Calculated properties

Crystal & Symmetry & System & Functional & Remark & Result & experiment \\
\hline
CsSiS3 & P-1 & -0.75% uniaxial strain along [100] & r2SCAN & - & lattice constant a 6.167 Å; lattice constant b 7.033 Å; lattice constant c 7.812 Å; density 3.016 g/cm³; mean distance to the nearest neighbour 2.421 Å; shortest distance from S to its first shell of neighbours 2.144 Å & - \\
NbWMo$_{4}$ & P3m1 & - & r2SCAN & - & lattice constant a 4.496 Å; lattice constant c 5.490 Å; density 11.41 g/cm³; mean distance to the nearest neighbour 2.735 Å & - \\
aluminum vanadate & F$\bar{4}$3m & at 3 GPa & HSE06 & - & lattice constant a 7.861 Å; density 1.941 g/cm³; mean distance to the nearest neighbour 1.686 Å; shortest distance from O to its first shell of neighbours 1.678 Å; longest distance from O to its first shell of neighbours 1.726 Å; change in volume -2.604 % & - \\
ordered VSi$_{0.75}$Ge$_{0.25}$ & R3 & - & r2SCAN & - & lattice constant a 6.685 Å; lattice constant c 8.282 Å; density 5.606 g/cm³; mean distance to the nearest neighbour 2.395 Å & - \\
ZrTa$_{2}$Al$_{4}$ & I4/mmm & - & r2SCAN & - & lattice constant a 6.720 Å; lattice constant c 5.399 Å; density 7.642 g/cm³; mean distance to the nearest neighbour 2.683 Å & - \\
AuInBi & P6$_{3}$mc & - & r2SCAN & - & lattice constant a 4.537 Å; lattice constant c 8.999 Å; density 10.78 g/cm³; mean distance to the nearest neighbour 2.860 Å & - \\
stannite-type silver zinc tin sulfide & - & (001) biaxial strain, ε = +1.5% & HSE06 & - & lattice constant a 5.597 Å; lattice constant c 12.00 Å; density 4.665 g/cm³; mean distance to the nearest neighbour 2.437 Å; shortest distance from Ag to its first shell of neighbours 2.566 Å; longest distance from Ag to its first shell of neighbours 2.566 Å & unstrained Ag2ZnSnS4 (pirquitasite, I-4): density = 4.822 g/cm³ (calculated from X-ray cell, X-ray diffraction); unstrained Ag2ZnSnS4 (pirquitasite, stannite type, I-42m): a = 5.786, c = 10.829 Å \\
Ca$_{2}$CdI$_{6}$ & P$\bar{3}$1m & - & HSE06+D3 & - & lattice constant a 7.683 Å; lattice constant c 7.158 Å; density 4.329 g/cm³; mean distance to the nearest neighbour 3.050 Å; mean distance from Ca to its 6 nearest neighbours 3.136 Å & - \\
hcp lead & P6$_{3}$/mmc & - & r2SCAN & - & lattice constant a 3.510 Å; lattice constant c 5.802 Å; density 11.11 g/cm³; mean distance to the nearest neighbour 3.510 Å & a = 3.48, c = 5.59 Å (diffraction); Pb (Fm-3m): density = 11.34 g/cm³ (at STP) \\
tetragonal strontium carbide & I4/mmm & - & HSE06 & - & lattice constant a 4.111 Å; lattice constant c 6.794 Å; density 3.229 g/cm³; mean distance to the nearest neighbour 1.758 Å; shortest distance from C to its first shell of neighbours 1.252 Å; longest distance from C to its first shell of neighbours 1.252 Å & a = 4.1, c = 6.68 Å (C11, CaC2 type), density = 3.2 g/cm³ (tetragonal) \\
Li6PO5Cl & F-43m & - & r2SCAN & - & lattice constant a 8.207 Å; density 2.260 g/cm³; mean distance to the nearest neighbour 1.848 Å & a = 8.223 Å (X-ray diffraction) \\
CH4 & I-43m & at 1.5 GPa & HSE06+D3 & doubtful: two programs disagree under rVV10 & lattice constant a 4.241 Å; change in volume -18.83 % & - \\
TiV$_{2}$C$_{2}$ & Immm & - & r2SCAN & - & lattice constant a 2.997 Å; lattice constant b 4.008 Å; lattice constant c 9.201 Å; density 5.222 g/cm³; mean distance to the nearest neighbour 2.034 Å & - \\
Ga2AlN2P & Imm2 & +0.8% biaxial strain in the (001) plane & PBEsol & - & lattice constant a 3.412 Å; lattice constant b 10.22 Å; lattice constant c 4.740 Å; density 4.528 g/cm³; mean distance to the nearest neighbour 1.995 Å; shortest distance from P to its first shell of neighbours 2.288 Å & - \\
Ag$_{2}$ZnSiTe$_{4}$ & I$\bar{4}$2m & - & r2SCAN & - & lattice constant a 6.085 Å; lattice constant c 12.95 Å; density 5.679 g/cm³; mean distance to the nearest neighbour 2.622 Å & - \\
SnCd$_{4}$Se$_{5}$ & I$\bar{4}$ & - & HSE06 & - & lattice constant a 9.884 Å; lattice constant c 6.289 Å; density 5.207 g/cm³; mean distance to the nearest neighbour 2.691 Å & - \\
phosphorus & R$\bar{3}$m & - & r²SCAN+D3(BJ) & - & lattice constant a 8.104 Å; lattice constant c 10.82 Å; density 2.006 g/cm³; mean distance to the nearest neighbour 2.192 Å & P (cubic): density = 1.83 g/cm³ \\
KInMo$_{2}$O$_{8}$ & P$\bar{3}$m1 & - & r2SCAN & - & lattice constant a 5.835 Å; lattice constant c 7.219 Å; density 3.696 g/cm³; mean distance to the nearest neighbour 1.877 Å; mean distance from Mo to its 4 nearest neighbours 1.764 Å & - \\
NBrCl & P$\bar{1}$ & - & r²SCAN+D3(BJ) & - & lattice constant a 3.956 Å; lattice constant b 6.522 Å; lattice constant c 6.890 Å; density 2.635 g/cm³; mean distance to the nearest neighbour 1.961 Å; mean distance from Br to its 2 nearest neighbours 2.395 Å & - \\
Si$_{3}$C & P$\bar{4}$m2 & (001) biaxial strain, ε = -0.8% & PBEsol & - & lattice constant a 3.381 Å; lattice constant c 5.042 Å; density 2.773 g/cm³; mean distance to the nearest neighbour 2.042 Å; shortest distance from Si to its first shell of neighbours 1.965 Å; longest distance from Si to its first shell of neighbours 2.273 Å & - \\
fluorite-type AuIn$_{2}$ & - & ε_[111] = +0.8%, uniaxial & r2SCAN & - & lattice constant a 6.578 Å; density 9.954 g/cm³; mean distance to the nearest neighbour 2.846 Å; shortest distance from Au to its first shell of neighbours 2.846 Å; longest distance from Au to its first shell of neighbours 2.857 Å; mean transverse strain -0.330 % & unstrained AuIn2 (CaF2 type, Fm-3m): a = 6.51 Å; unstrained AuIn2 (Fm-3m): density = 10.3 g/cm³ \\
Mg$_{2}$PN$_{3}$ & Cmc2$_{1}$ & - & r2SCAN & - & lattice constant a 9.723 Å; lattice constant b 5.653 Å; lattice constant c 4.707 Å; density 3.122 g/cm³; mean distance to the nearest neighbour 1.780 Å; shortest distance from Mg to its first shell of neighbours 2.072 Å & a = 9.705 Å (powder X-ray diffraction, on the paper's own axes) \\
Ga$_{6}$Se$_{5}$S & P3m1 & - & r²SCAN+D3(BJ) & - & lattice constant a 3.727 Å; lattice constant c 23.95 Å; density 4.870 g/cm³; mean distance to the nearest neighbour 2.428 Å; shortest distance from Ga to its first shell of neighbours 2.372 Å; longest distance from Ga to its first shell of neighbours 2.448 Å & - \\
Ag$_{6}$TeSe$_{6}$ & R$\bar{3}$m & - & r2SCAN & - & lattice constant a 12.14 Å; lattice constant c 7.403 Å; density 6.585 g/cm³; mean distance to the nearest neighbour 2.588 Å & - \\
TiNb2Mo3 & P4/mmm & - & r2SCAN & - & lattice constant a 3.202 Å; lattice constant c 9.575 Å; density 8.822 g/cm³; mean distance to the nearest neighbour 2.766 Å & - \\
PbLa$_{2}$SnO$_{6}$ & R3 & - & r2SCAN & - & lattice constant a 6.020 Å; lattice constant c 15.51 Å; density 7.159 g/cm³; mean distance to the nearest neighbour 2.181 Å & - \\
Sr$_{2}$HfO$_{4}$ & Pbam & (001) biaxial strain, ε = -1.5% & HSE06 & - & lattice constant a 5.944 Å; lattice constant b 10.12 Å; lattice constant c 3.379 Å; density 6.829 g/cm³; mean distance to the nearest neighbour 2.197 Å; shortest distance from O to its first shell of neighbours 2.043 Å & - \\
ordered Ga$_{0.625}$Al$_{0.375}$Sb$_{0.5}$As$_{0.5}$ & Amm2 & ε_[100] = -3%, uniaxial & r2SCAN & - & lattice constant a 4.056 Å; lattice constant b 16.73 Å; lattice constant c 11.98 Å; density 4.967 g/cm³; mean distance to the nearest neighbour 2.510 Å; shortest distance from Sb to its first shell of neighbours 2.596 Å & - \\
V$_{2}$IrC & R3m & ε_[11$\bar{2}$0] = +1%, uniaxial & r2SCAN & - & lattice constant a 2.837 Å; lattice constant c 19.58 Å; density 11.11 g/cm³; mean distance to the nearest neighbour 2.158 Å; shortest distance from Ir to its first shell of neighbours 2.662 Å; longest distance from Ir to its first shell of neighbours 2.863 Å & - \\
delta-AuSn & - & - & r2SCAN & - & lattice constant a 4.357 Å; lattice constant c 5.595 Å; density 11.39 g/cm³; mean distance to the nearest neighbour 2.838 Å; shortest distance from Au to its first shell of neighbours 2.798 Å; longest distance from Au to its first shell of neighbours 2.878 Å & a = 4.314, c = 5.512 Å (NiAs type), density = 11.74 g/cm³ (δ, NiAs type) \\
PbGeTe$_{4}$ & I422 & - & r2SCAN & - & lattice constant a 6.918 Å; lattice constant c 7.852 Å; density 6.983 g/cm³; mean distance to the nearest neighbour 2.958 Å; shortest distance from Te to its first shell of neighbours 2.782 Å; longest distance from Te to its first shell of neighbours 2.782 Å & - \\
Nb5Mo & Cmmm & - & r2SCAN & - & lattice constant a 3.273 Å; lattice constant b 13.65 Å; lattice constant c 4.718 Å; density 8.833 g/cm³; mean distance to the nearest neighbour 2.764 Å; mean distance from Nb to its 8 nearest neighbours 2.844 Å & - \\